1. PtNiSi2 in Pmc21, (010) surface, 17.3 Å film: r2SCAN+rVV10 density of states within about 0.2 eV of the Fermi energy 0.412 states/eV per atom
2. Ir2Pd in I4/mmm, Ag substituting for Ir, 1 in 18: PET-OMAD-S (machine-learned potential) substitutional energy 1.1 eV
3. 4H-Ge (0001) surface in P6₃/mmc, film thickness: 6.7 Å, termination: H: LAK CBM depth below vacuum 3.7 eV
4. AlGaLi₂O₄ (010) surface in C2/m, film thickness 4.3 Å: r2SCAN+rVV10 (remark: doubtful: it includes the strain energy of another functional's geometry) E_surf 2.3 J/m2
5. GePdPt₃Si₃ in Pm, As(Si) defect (next to 1 Pd, 5 Pt and 2 Si), 1 in every 12 substituted: DFT (PBEsol) substitutional energy 1.0 eV
6. CdAs, (010) film, about 8 Å thick, with Bi for the outermost As: PBE+D4 theoretical bandgap 0.3 eV
7. PbSe₂Ta (112̄0) surface in P6̄m2, film thickness 8.5 Å: DFT (PBEsol) workfunction 4.2 eV
8. Fe₃Ni₄Pt in I4/mmm: MACE-MPA-0 (machine-learned potential) G_H 96.42 GPa, Young's modulus (Voigt–Reuss–Hill average) 250.3 GPa, highest phonon frequency at q = 0 for the cell used in the calculation 284.1 1/cm, E_mix (ref. NiFe and NiPt, both P4/mmm) -40.41 meV/atom, Hill-averaged Poisson ratio 0.298, isotropic aggregate V_P 5.694 km/s
9. LuOs2Si2 in I4/mmm: DFT (PBEsol) lattice parameter along the a axis 4.110 Å, unit-cell edge length c 9.536 Å, density 12.61 g cm⁻³, average nearest-neighbour interatomic distance 2.528 Å, shortest interatomic distance 2.375 Å; vs measured: a = 4.12, c = 9.573 Å
10. AlGaPSb in Pm: PET-OMat-S (machine-learned potential) E_f -0.3 eV per atom
11. body-centered cubic K: optB88-vdW density of states within about 0.4 eV of the Fermi energy 0.676 states/eV per atom, direction-averaged Drude plasma frequency 4.635 eV, ρ_0λ averaged over transport directions 19.93 10⁻¹⁶ Ω m²; vs measured: plasma energy 3.72 eV (bcc, optical)
12. zinc blende AlAs (110) surface in F4̄3m, film thickness 18.1 Å: r2SCAN+D3(BJ) E_vac − E_VBM 5.6 eV; vs measured: AlAs (F-43m): ionisation energy 6 eV
13. Na2MnCl4 in Pbam, (010) surface, 18.1 Å film: DFT (PBE) E_vac − E_VBM 5.5 eV
14. Ga4AlAs5 in Imm2: DFT (PBE) V/N 24 Å³ per atom
15. L10 FeNi (101) surface in P4/mmm, film thickness 8.2 Å: DFT-LDA (remark: doubtful: it includes the strain energy of another functional's geometry) E_surf 2.9 J/m2
16. Hg₂O₄Si in Fddd, 2D form, layer count 2: PBE+D3 CBM depth below vacuum 4.0 eV
17. HfMo₂V in P2/m, Ta(V) defect, x_Ta = 25%: DFT (PBEsol) lattice parameter along the a axis 2.839 Å, b 4.345 Å, unit-cell edge length c 5.306 Å, avg. dopant–NN distance (14 neighbors) 2.954 Å, volume change per atom 1.755 %
18. GaV₃ (010) surface in Cmmm, film thickness 6.2 Å: r2SCAN+rVV10 workfunction 4.7 eV
19. Hf2Ti3CN4 in R-3m, neutral Ti vacancy (site 2 of 2), 40-atom cell, from the pure elements: optB88-vdW (remark: doubtful: it includes the strain energy of another functional's geometry) formation energy E_f 3.7 eV
20. sudburyite (PdSb) in P6₃/mmc, Bi(Sb) defect, 1 in every 16 substituted: DFT (PBEsol) substitutional energy 0.3 eV
21. tetragonal WSi2 in I4/mmm, (001) surface, 7.8 Å film: DFT (PBE) workfunction 4.5 eV; vs measured: WSi2 (I4/mmm): work function 4.62 eV
22. AlGaIn₂Sb₄ in I4̄2m: DFT (PBEsol) V/N 32 Å³ per atom
23. Hf₂KLaO₆ (100) surface in I4̄2m, film thickness 11.4 Å: DFT (PBE) CBM depth below vacuum 1.9 eV
24. InSbTe₃ in C2/m, 2D form, 1 ML: PBE+D3(BJ) workfunction 4.9 eV